Task: estimate the PET-OMat-S (machine-learned potential) result for CuO (cupric oxide) [P42/mmc] (-2% [100] uniaxial strain).
Answer: volume per atom 11 Å3/atom
When unstrained CuO (C2/c) is measured, the volume is 10.13 Å³/atom (diffraction).

Task: estimate the LDA result for ordered Hg0.5Zn0.5Se [P3m1] (remark: doubtful).
Answer: Hill shear modulus 19.93 GPa, E_Hill 53.98 GPa, C11 84.37 GPa, C12 49.65 GPa, C13 43.54 GPa and C33 115.5 GPa